Computed values

| Formula | Symmetry | Case | Method | Remark | Result | experiment |
|---|---|---|---|---|---|---|
| cubic Ti₇TaC₈ | Fm3̄m | - | DFT (r2SCAN) | - | bulk modulus 273 GPa | - |
| Hf3Al3C | Fd-3m | - | DFT (r2SCAN) | - | net magnetic moment 0.00 μB per atom | - |
| VSiAs | P4/nmm | (001) surface | DFT (r2SCAN) | on (001), next to As | barrier to splitting gaseous H2 in r2SCAN 1.094 eV; energy of H2's fragments side by side in r2SCAN -0.07 eV; transition-state energy for splitting H2 in r2SCAN 1.09 eV | - |
| antiperovskite Sc₃InN | Pm3̄m | (1 0 0) surface | RPBE | on the Sc2N side of (100), next to Sc | barrier to splitting gaseous H2 in RPBE 0.16 eV; barrier to splitting adsorbed H2 in RPBE 0.34 eV; transition-state energy for splitting H2 in RPBE 0.16 eV; energy of H2's fragments side by side in RPBE -1.31 eV | - |
| Zn₂SiO₄-IV | - | - | DFT (r2SCAN) | - | volume 11.5 Å³ per atom | Zn2SiO4 (R-3): volume 12.52 Å³/atom (diffraction) |
| CaPt3O6 | Cmmm | - | DFT (r2SCAN) | - | bulk modulus 207 GPa | - |
| cubic HfTe₂ | Fd3̄m | - | DFT (r2SCAN) | - | density 7.49 g/cm³; energy above competing phases 21 meV/atom; cohesive energy 4.61 eV/atom; states at Fermi level 0.03 per eV per atom | - |
| L12 HfPt3 | Pm-3m | - | DFT (r2SCAN) | - | density 19.72 g/cm³; energy above competing phases -143 meV/atom; cohesive energy 7.00 eV/atom; states at Fermi level 0.05 per eV per atom | - |
| rhombohedral HfSnO₃ | R3̄ | (0001) surface | r2SCAN+rVV10 | - | surface energy 0.13 J/m² | - |
| AgCuZnSnSe4 | I-4 | - | r2SCAN+rVV10 | - | density 5.72 g/cm³; energy above competing phases 16 meV/atom; cohesive energy 3.32 eV/atom | - |
| tetragonal Hf₂N | P4₂/mnm | (1 1 0) surface | r2SCAN+rVV10 | - | surface energy 2.67 J/m² | - |
| orthorhombic Cu₂SnTeS₂ | Cmc2₁ | (0 1 0) surface | DFT (r2SCAN) | - | work function 5.14 eV | - |
| orthorhombic Zr₆MnZn₅ | Immm | - | DFT (r2SCAN) | - | shear modulus 49 GPa; Young's modulus 129 GPa | - |
| tetragonal AgReO₄ | I4₁/a | - | hybrid DFT (HSE06) | - | computed least direct gap 3.73 eV; computed band gap with spin-orbit coupling 3.52 eV | - |
| B2 AuCd | Pm3̄m | - | DFT-PBEsol | - | volume 18.2 Å³ per atom | volume 18.30 Å³/atom (diffraction) |
| tetragonal Fe₂Co₃ | I4/mmm | interstitial F | DFT (r2SCAN) | with a doubt in its output | binding energy of one added F atom -1.07 eV | - |